Calculated properties

[PBE+D3(BJ)] trigonal Hf2S2SeTe (space group No. 156): cell volume per atom = 24 Å³ per atom
[DFT (PBEsol)] InLiO (space group P-42m): average DOS within approximately ±0.4 eV of the Fermi level = 0.276 states/eV per atom
[DFT-LDA] Bi2FeAlO6 (space group R3), +0.75% biaxial strain in the (0001) plane: largest on-site spin moment = 4.085 Bohr magnetons
[DFT (PBE)] tetragonal Pt2GeSi (space group No. 123): average DOS within approximately ±0.2 eV of the Fermi level = 0.497 states/eV per atom, Fermi-surface average of vF = 6.272 10⁵ m/s
[DFT (PBE)] WSe2, sheet: average nearest-neighbor distance = 2.548 angstrom, separation of the outermost nuclei along the surface normal = 3.360 angstrom, lattice parameter along the a axis = 3.318 angstrom, avg. NN distance at the Se site (3 neighbors) = 2.548 angstrom
[PBE+D3(BJ)] orthorhombic In2B4N3P3 (space group No. 38) (remark: doubtful): reciprocal of the direction-averaged inverse hole effective mass = 0.370 m0
[DFT (PBEsol)] orthorhombic copper cobalt tin selenide (Cu2CoSnSe4) (space group No. 42), +3% strain applied along the [001] axis: longest Sn bond length in the first coordination shell = 2.636 angstrom, mean transverse strain ε_trans = -1.161 %
[revPBE] trigonal Au3PdSn4 intermetallic (space group No. 164): average DOS within approximately ±0.2 eV of the Fermi level = 0.338 states/eV per atom
[DFT (PBEsol)] trigonal indium aluminum gallium arsenide (In3AlGa2As6) (space group No. 157): bulk modulus = 61 GPa
[vdW-DF-C09] trigonal barium calcium titanium oxide (Ba2CaTi3O9) (space group No. 164): calculated E_gap = 1.8 eV
[DFT-LDA] monoclinic ruthenium cobalt palladium silicide (Ru2CoPdSi8) (space group No. 10): formation enthalpy = -0.4 eV/atom
[r2SCAN meta-GGA] rock-salt NiO, (001) biaxial strain, ε = +2% (remark: not the ground state; doubtful): strain energy = 8.732 meV/atom, mean biaxial stress (tension positive) = 7.504 GPa
[DFT (PBEsol)] tetragonal gadolinium copper indium oxide (GdCuInO4) (space group No. 107): cell volume per atom = 12 Å³ per atom
[PET-OMat-S (machine-learned potential)] Zr3TiSiAl3 (space group Pm): Voigt–Reuss–Hill shear modulus = 43.81 GPa, modulus of elasticity (Hill average) = 115.8 GPa
[DFT (PBEsol)] tetragonal copper zinc tin sulfide (Cu2ZnSnS4) (space group No. 82), (001) biaxial strain, ε = -1%: cell volume per atom = 19 Å³ per atom; vs lab value: unstrained Cu2ZnSnS4 (I-4): volume = 20.02 Å³/atom (293 K, diffraction)
[DFT (PBE)] Cs2La2Sb2O (space group Imm2): formation enthalpy = -1.1 eV/atom
[MACE-MPA-0 (machine-learned potential)] Th2BiO2I (space group P4mm): bulk modulus = 54 GPa
[rigid-ion Morse (force field)] tetragonal barium aluminum titanium oxide (BaAl2TiO6) (space group No. 123) (remark: without LO-TO splitting): highest Γ-point phonon frequency = 856 cm⁻¹
[DFT-LDA] cubic potassium rubidium bismuth chloride (K2RbBiCl6) (space group No. 225), under 3 GPa pressure: reciprocal of the direction-averaged inverse hole effective mass = 0.685 m0
[vdW-DF-cx] cubic perovskite BaZrO3, -0.8% strain applied along the [110] axis: cell volume per atom = 15 Å³ per atom; vs lab value: unstrained BaZrO3 (Pm-3m): volume = 14.73 Å³/atom (diffraction)
[LDA (VWN)] rock-salt CdS (space group No. 225), (001) biaxial strain, ε = +3%: calculated E_gap = 0.0 eV; vs lab value: unstrained CdS (P63mc): band gap = 2.45 eV (298 K)
[PBE+U] triclinic Sr3FeSi5O14 (space group No. 1): lattice parameter along the a axis = 5.080 angstrom, cell length b = 8.212 angstrom, unit cell dimension c = 8.224 angstrom
[LAK] ScTlS2 (space group P63/mmc), +5.4% shear strain between [0001] and [1-100]: calculated E_gap = 1.3 eV; vs lab value: unstrained ScTlS2 (P63/mmc): band gap = 1.51 eV (optical)
[r2SCAN meta-GGA] orthorhombic Si7Ge3Sn4 (space group No. 44), +1.5% strain applied along the [010] axis: lattice parameter along the a axis = 4.073 angstrom, cell length b = 4.172 angstrom, unit cell dimension c = 40.65 angstrom, volumetric mass density = 4.275 g cm⁻³, average nearest-neighbor distance = 2.480 angstrom, distance from germanium to the closest atom in its first coordination shell = 2.440 angstrom
[vdW-DF2] NbO2 (space group I41/amd): cell volume per atom = 13 Å³ per atom; vs lab value: NbO2 (I41/a): volume = 11.72 Å³/atom (diffraction)
[HSEsol] orthorhombic strontium hafnium zirconium oxide (Sr2HfZrO6) (space group No. 38): calculated E_gap = 5.0 eV
[DFT (PBE)] AgI (space group F-43m), -1.5% biaxial strain in the (001) plane: strain energy = 0.904 meV/atom, mean biaxial stress (tension positive) = -0.266 GPa
[DFT (PBEsol)] hexagonal close-packed Y, -1.5% strain applied along the [11-20] axis: average DOS within approximately ±0.2 eV of the Fermi level = 1.963 states/eV per atom, Fermi-surface average of vF = 2.546 10⁵ m/s, strain energy = 1.587 meV/atom, tension-positive uniaxial stress = -0.997 GPa
[GFN1-xTB (tight binding)] rhombohedral B6N5P (space group No. 155): cell volume per atom = 10 Å³ per atom
[HSE06@PBE] wurtzite GaN, shear strain of +4.5% between the [1-100] and [0001] directions: calculated E_gap = 3.1 eV; vs lab value: unstrained GaN (wurtzite, P63mc): band gap = 3.5 eV (300 K)
[DFT (PBEsol)] Ga5As3Sb2 (space group Cm), -1.2% biaxial strain in the (001) plane: strain energy = 2.808 meV/atom, mean biaxial stress (tension positive) = -1.422 GPa
[LAK] Nb3AsP2 (space group Cm), -1% biaxial strain in the (010) plane: calculated E_gap = 0.0 eV